{"formula": "lithium magnesium cobalt nitride Li2MgCoN2", "sg": "R3m", "xc": "mTASK", "remark": "not the ground state", "largest spin moment on one atom [μB]": 2.537}
{"formula": "Sc2SbSe", "sg": "R-3m", "case": "-3.6% biaxial strain in the (11-20) plane, other dimensions held", "xc": "MACE-MPA-0 (machine-learned potential)", "energy relative to the unstrained cell [meV/atom]": 31.73, "mean in-plane stress, positive in tension [GPa]": -6.754}
{"formula": "Tl2TeCl4Br2", "sg": "I4/mmm", "xc": "vdW-DF-cx", "energy of formation [eV per atom]": -0.96}
{"formula": "3R-TaSe2", "case": "external pressure of 2 GPa", "xc": "MS-B86bl", "calculated band gap [eV]": 0.00, "observed": "TaSe2 (R3m) at ambient pressure: band gap 0 eV (a metal, no gap)"}
{"formula": "orthorhombic BaSi2", "sg": "Pnma", "case": "at 8 GPa", "xc": "PBEsol", "calculated band gap [eV]": 0.24, "observed": "BaSi2 (orthorhombic, BaSi2 type, Pnma) at ambient pressure: band gap 1.3 eV (300 K, indirect; one of two listed values)"}
{"formula": "BaRhO6I", "sg": "P312", "xc": "HSE06", "remark": "doubtful: two programs disagree under PBEsol", "calculated smallest direct gap [eV]": 3.788}
{"formula": "intermetallic CsKInBi", "sg": "R3m", "xc": "r2SCAN", "volume [Å³ per atom]": 44.4}
{"formula": "iron gallium nitride Fe3GaN", "sg": "Cmcm", "case": "+0.5% isotropic strain within the (001) plane", "xc": "PBEsol", "density of states within about 0.2 eV of the Fermi level [states/eV per atom]": 0.841, "spin polarisation near the Fermi level [%]": -54.54, "largest spin moment on one atom [μB]": 1.811, "energy relative to the unstrained cell [meV/atom]": 0.534, "mean in-plane stress, positive in tension [GPa]": 1.554}
{"formula": "barium tin oxide Ba3Sn2O7", "sg": "Cmmm", "case": "biaxially strained by -2.4% in the (100) plane, cell otherwise fixed", "xc": "MACE-MPA-0 (machine-learned potential)", "energy relative to the unstrained cell [meV/atom]": 8.384, "mean in-plane stress, positive in tension [GPa]": -3.302}
{"formula": "francium silver sulfide FrAg3S2", "sg": "P-3m1", "xc": "vdW-DF2", "remark": "doubtful: it relaxed to a cell whose proportions differ from the given one's by over 8%", "volume [Å³ per atom]": 34.6}
{"formula": "intermetallic HfTi2Zn3", "sg": "P4/mmm", "xc": "SOGGA11", "remark": "without LO-TO splitting", "top optical phonon [cm⁻¹]": 226}
{"formula": "intermetallic Co4RhNi", "sg": "P-6m2", "xc": "HSEsol", "density of states within about 0.2 eV of the Fermi level [states/eV per atom]": 0.314, "spin polarisation near the Fermi level [%]": -15.97, "largest spin moment on one atom [μB]": 2.201}